| formula | symmetry | system | functional | remark | result | observed |
|---|---|---|---|---|---|---|
| monoclinic TaTiSi2 | P21/m | - | MACE-MPA-0 (machine-learned potential) | - | mean atomic volume 15.0 A^3/atom | - |
| orthorhombic RuNbO4 | Cmmm | - | PW91 | without LO-TO splitting | highest-frequency Γ mode without LO–TO splitting 661 cm-1 | - |
| rhombohedral YAlO3 | R32 | +2.4% uniaxial deformation along [1-100] | GGA-PBEsol | - | mean atomic volume 11.4 A^3/atom | unstrained YAlO3 (P63/mmc): volume = 12.34 Å³/atom (diffraction) |
| 27R-SiC | R3m | +1.5% uniaxial deformation along [0001] | GGA-PBEsol | - | mean atomic volume 10.5 A^3/atom | unstrained SiC (27-layer polytype, R3m): volume = 10.34 Å³/atom (diffraction) |
| tetragonal SrCaSn2O6 | P4/mmm | - | r2SCAN meta-GGA | - | mean atomic volume 13.2 A^3/atom | - |
| Ga2TeSe | R3m | - | PBE+D3(BJ) | - | mean atomic volume 27.2 A^3/atom | - |
| tetragonal Ge3SnTi2O9 | P4/mmm | - | GGA-PBE | - | mean atomic volume 12.2 A^3/atom | - |
| hexagonal W3MoSe6Te2 | P-6m2 | - | r2SCAN meta-GGA | doubtful: the gap is so narrow that the bands may be inverted | directional harmonic mean hole mass ⟨1/mh*⟩⁻¹ 1.119 m_0 | - |
| Se | Pbam | - | WC | doubtful | average Fermi velocity 11.63 10⁵ m/s | - |
| cubic Sr2GaTaO6 | Fm-3m | - | AM05 | - | mean atomic volume 12.3 A^3/atom | Sr2GaTaO6 (I4/m): volume = 12.27 Å³/atom (298 K, diffraction) |
| TaCoAl2 | Fmmm | - | DFT-LDA | - | electronic density of states near the Fermi level (within about 0.4 eV) 1.004 states/eV per atom; largest single-site spin moment (m_max) 0.575 Bohr magnetons | - |
| K2TaNbO6 | P4mm | +1% biaxial strain in the (001) plane | r2SCAN meta-GGA | - | strain energy Es 2.934 meV/atom; mean in-plane stress σ∥ (positive = tensile) 4.031 GPa | - |